DFT-r2SCAN run on thorianite (ThO2), external pressure of 9 GPa finished: lattice constant a = 5.526 Å, density = 10.39 g/cm³, mean distance to the nearest neighbour = 2.393 Å, shortest distance from Th to its first shell of neighbours = 2.393 Å, longest distance from Th to its first shell of neighbours = 2.393 Å, change in volume = -4.026 %; vs lab value: ThO2 (Fm-3m) at ambient pressure: density 9.86 g/cm³ (298 K); ThO2 (cubic, Fm-3m) at ambient pressure: a = 5.59 Å
DFT-r2SCAN run on β1-Cu3Al (Fm-3m), under uniaxial strain of +1% in the [001] direction finished: density = 7.466 g/cm³, mean distance to the nearest neighbour = 2.505 Å, shortest distance from Cu to its first shell of neighbours = 2.505 Å, longest distance from Cu to its first shell of neighbours = 2.505 Å, mean transverse strain = -0.429 %
DFT-r2SCAN run on cubic Pb2AlTaO6 (Fm-3m) (remark: without LO-TO splitting) finished: top optical phonon = 836 cm-1
DFT-PBEsol run on rhombohedral ScAlO3 (R-3) finished: static permittivity = 15.8
DFT-r2SCAN run on YMg2SbO6 (R3) finished: static permittivity = 11.6
AK13 run on monoclinic Cu2CdSiS3Se (Cm) finished: mean electronic relative permittivity = 6.328, long-wavelength refractive index (mean over directions) = 2.516
DFT-PBEsol run on weberite-type La3TaO7, uniaxial [010] strain of -3%, laterally clamped finished: lowest optical phonon at the zone centre (negative if imaginary) = 60.52 cm⁻¹, mean electronic relative permittivity = 4.978, long-wavelength refractive index (mean over directions) = 2.231
PET-OMat-S (machine-learned potential) run on cubic CrAg3Te4 (P-43m) finished: lowest optical phonon at the zone centre (negative if imaginary) = 32.11 cm⁻¹
HISS+SOC run on MgIr2Sn2 (P-3m1), +0.75% biaxial strain in the (11-20) plane finished: calculated band gap = 0.00 eV
DFT-HSE06 run on tetragonal Y4Au3Li (P4/mmm) finished: lowest optical phonon at the zone centre (negative if imaginary) = 39.05 cm⁻¹
DFT-PBEsol run on Mg2CuInS4 (I-42m) (remark: doubtful) finished: hole mass (harmonic mean over directions) = 0.582 m_e
DFT-PBEsol run on delafossite PdCoO2 (R-3m) finished: resistivity from phonons at 300 K (in the basal plane) = 2.960 μΩ cm, resistivity from phonons at 300 K (along c) = 448.0 μΩ cm, electron-phonon coupling constant λ = 0.053, electrons' mean free path at 300 K = 48.20 nm; vs lab value: resistivity 2.6 μΩ cm (delafossite, in the basal plane, 300 K, transport), resistivity 1070 μΩ cm (single crystal, along c, 300 K)
QSGW run on trigonal CaAs2O6 (P-31m) finished: calculated smallest direct gap = 7.911 eV
SevenNet-l3i5 (machine-learned potential) run on trigonal CsInW2O8 (P-3m1), -2% equibiaxial strain in (10-10) finished: volume = 21.4 Å³/atom
PET-OMAD-S (machine-learned potential) run on cubic BaSi2 finished: volume = 24.8 Å³/atom; vs lab value: BaSi2 (P-3m1): volume 25.20 Å³/atom (diffraction)
DFT-r2SCAN run on monoclinic NaLiSnO3 (C2) finished: density = 4.067 g/cm³, mean distance to the nearest neighbour = 2.025 Å, lattice constant a = 9.857 Å, lattice constant b = 6.586 Å, lattice constant c = 5.688 Å, β of the conventional cell = 119.6 °
EAM (force field) run on Pt3Ag2Cu (P-3m1), +1% uniaxial strain along [11-20] (remark: without LO-TO splitting) finished: top optical phonon = 234 cm-1
DFT-r2SCAN run on orthorhombic Sc2S3 (Fddd) finished: lattice constant a = 7.414 Å, lattice constant b = 10.42 Å, lattice constant c = 22.11 Å, density = 2.895 g/cm³, mean distance to the nearest neighbour = 2.561 Å; vs lab value: density 2.897 g/cm³ (pycnometry)
DFT-PBEsol run on MgZnGa4O8 (R3m) finished: shear modulus (Hill average) = 84.12 GPa, Young's modulus (Hill average) = 218.9 GPa, elastic constant C11 = 323.1 GPa, elastic constant C12 = 130.6 GPa, elastic constant C13 = 108.2 GPa
LAK run on monoclinic Sr2PbGe3Sb3As (Cm) (remark: doubtful: it includes the strain energy of another functional's geometry) finished: energy of formation = -0.28 eV/atom
DFT-PBEsol run on trigonal BeMn3Te4 (P3m1) (remark: not the ground state) finished: bulk modulus = 39 GPa
DFT (LDA) run on YCdCu (I4mm) finished: volume = 19.1 Å³/atom
DFT-r2SCAN run on trigonal Ta2TiSi3C6 (P3m1), strained +1.2% in shear between [0001] and [11-20] finished: mean distance to the nearest neighbour = 1.955 Å, shortest distance from Si to its first shell of neighbours = 1.920 Å, longest distance from Si to its first shell of neighbours = 1.949 Å
PET-OMat-S (machine-learned potential) run on rhombohedral Ga3Al2P2Sb3 (R3m) finished: lowest optical phonon at the zone centre (negative if imaginary) = 34.41 cm⁻¹
DFT-r2SCAN run on SrAgIn (C2/m) finished: volume = 27.7 Å³/atom
evGW0@r2SCAN run on cubic SrCuP (F-43m) finished: calculated smallest direct gap = 0.660 eV
optB88-vdW run on rucklidgeite (PbBi2Te4) finished: calculated smallest direct gap = 0.575 eV
DFT-r2SCAN run on orthorhombic TaNb2W2Ti (Cmmm) finished: density = 12.69 g/cm³, mean distance to the nearest neighbour = 2.783 Å, lattice constant a = 3.215 Å, lattice constant b = 4.600 Å, lattice constant c = 13.84 Å, mean distance from the Ti site to its 8 nearest neighbours = 2.842 Å
DFT-PBEsol run on cubic Co6SiGe (Fm-3m) finished: energy of formation = -0.21 eV/atom
mBEEF run on tetragonal KLaTi2O6 (P4/mmm) finished: calculated smallest direct gap = 2.553 eV
SevenNet-0 (machine-learned potential) run on chalcopyrite CuAlSe2 (I-42d) finished: volume = 22.2 Å³/atom; vs lab value: volume 21.54 Å³/atom (diffraction)
MACE-MPA-0 (machine-learned potential) run on trigonal CdSnTeO6 (P312) finished: lowest optical phonon at the zone centre (negative if imaginary) = 104.4 cm⁻¹